Lattice constant c, by material and method

### Ba3NiNb2O9 (P-3m1)
| source | value | notes |
|---|---|---|
| DFT (r2SCAN) | 7.075 Å | calculated |
| PBE+U | 7.159 Å | calculated |
| lab | 7.067 Å | 1:2 ordered hexagonal perovskite |
| lab | 7.065 Å | 2 K, neutron powder diffraction |

### UGeSe (I4/mmm)
| source | value | notes |
|---|---|---|
| DFT (PBEsol) | 16.05 Å | calculated |
| lab | 16.969 Å | diffraction |
| lab | 16.966 Å | X-ray powder diffraction |

### Sm3Co11B4 (P6/mmm)
| source | value | notes |
|---|---|---|
| DFT (PBE) | 9.714 Å | calculated |
| lab | 9.799 Å | Ce3Co11B4 type, 298 K |

### NdVGe3 (P63/mmc)
| source | value | notes |
|---|---|---|
| DFT (PBE) | 5.623 Å | calculated |
| lab | 5.64 Å | polycrystal, powder X-ray diffraction |

### wurtzite ZnS (P63mc)
| source | value | notes |
|---|---|---|
| DFT-LDA | 6.141 Å | calculated |
| DFT (PBE) | 6.307 Å | calculated |
| hybrid DFT (HSE06) | 6.278 Å | calculated |
| lab | 6.238 Å | wurtzite |
| lab | 6.234 Å | wurtzite, 300 K |
| lab | 6.25 Å | wurtzite |

### HfCuSiAs (P4/nmm)
| source | value | notes |
|---|---|---|
| DFT (r2SCAN) | 9.672 Å | calculated |
| DFT (PBEsol) | 9.503 Å | calculated |
| lab | 9.601 Å | - |

### α-Co (P63/mmc)
| source | value | notes |
|---|---|---|
| DFT (PBE) | 4.027 Å | calculated |
| PBE0 | 4.11 Å | calculated |
| DFT (PBEsol) | 3.962 Å | calculated |
| lab | 4.1 Å | hcp |

### ScCuSi (P-62m)
| source | value | notes |
|---|---|---|
| DFT (PBE) | 3.949 Å | calculated |
| DFT (r2SCAN) | 3.934 Å | calculated |
| DFT (PBEsol) | 3.905 Å | calculated |
| lab | 3.922 Å | Fe2P type, X-ray powder diffraction |

### SrCd2Ge2 (I4/mmm)
| source | value | notes |
|---|---|---|
| DFT (r2SCAN) | 11.6 Å | calculated |
| DFT (PBEsol) | 11.68 Å | calculated |
| lab | 11.63 Å | ThCr2Si2 type, X-ray diffraction |

### Ti2PbC (P63/mmc)
| source | value | notes |
|---|---|---|
| DFT (PBEsol) | 13.82 Å | calculated |
| lab | 13.81 Å | MAX phase |

### CeCu2Si2 (I4/mmm)
| source | value | notes |
|---|---|---|
| hybrid DFT (HSE06) | 9.943 Å | calculated |
| DFT (PBEsol) | 9.702 Å | calculated |
| DFT-LDA | 9.596 Å | calculated |
| lab | 9.933 Å | ThCr2Si2 type |

### C14 Laves phase NbFe2 (P63/mmc)
| source | value | notes |
|---|---|---|
| DFT (PBEsol) | 7.738 Å | calculated |
| DFT-LDA | 7.636 Å | calculated |
| DFT (r2SCAN) | 7.949 Å | calculated |
| lab | 7.882 Å | C14, 298 K |
| lab | 7.87 Å | MgZn2 type, inclusions in sintered Nd-Fe-B magnet |
| lab | 7.88 Å | C14 |
| lab | 7.89 Å | C14 |